DFT results

Formula  Symmetry  System  Functional  Volume per atom [Å³ per atom]  expt.
In2AlN2As  P3m1  -  r2SCAN  18  -
GaAlN2  P3m1  +0.5% isotropic strain within the (0001) plane  PBEsol  11  -
CuIn2PS2  I-4m2  external pressure of 6 GPa  PBEsol  21  -
WCrO6  P4/mmm  -2% isotropic strain within the (001) plane  MACE-MPA-0 (machine-learned potential)  13  -
Mg2AsI  R3m  -1.5% isotropic strain within the (0001) plane  PBEsol  31  -
Gd2AgC10  Cmmm  -  PBE+U  12  -
TaNbW2Mo2  Amm2  uniaxial strain ε = +1% along [010]  PET-OMAD-S (machine-learned potential)  16  -
NiAs-type PtSn  -  uniaxial strain ε = -2% along [11-20]  PBEsol  20  unstrained PtSn (P63/mmc): volume 19.91 Å³/atom (diffraction)
Ga5AlAs6  R3  -  PBEsol  23  -
SrCaPI  P4/mmm  -  PET-MAD-S 1.6 (machine-learned potential)  31  -
Ge3Sn  Fm-3m  -  PET-OMat-S (machine-learned potential)  22  -
rock-salt AgBr  Fm-3m  -1% biaxial strain in the (111) plane  GFN1-xTB (tight binding)  25  unstrained AgBr (Fm-3m): volume 24.07 Å³/atom (diffraction)
HfSi5C5Sn  P3m1  -  PBEsol  13  -
AgV2Sb3  P-4m2  -  PBEsol  19  -
caesium bismuth bromide  P-3m1  uniaxial strain ε = +3% along [1-100]  PET-MAD-S 1.6 (machine-learned potential)  40  unstrained Cs3Bi2Br9 (P-3m1): volume 38.79 Å³/atom (diffraction)
InLiO  C2/m  external pressure of 2 GPa  PBE  16  -